* iron platinum (FePt) (space group #187): DFT (LDA) net moment 1.55 μB per atom [experiment: FePt (P4/mmm): saturation moment per atom 1.7 μB (magnetization)]
* GeBi2Se2Te2, 2D form, uniaxial ΔL/L0 = -2% along the in-plane direction orthogonal to a shortest lattice vector: DFT-PBE (remark: doubtful) work function 4.40 eV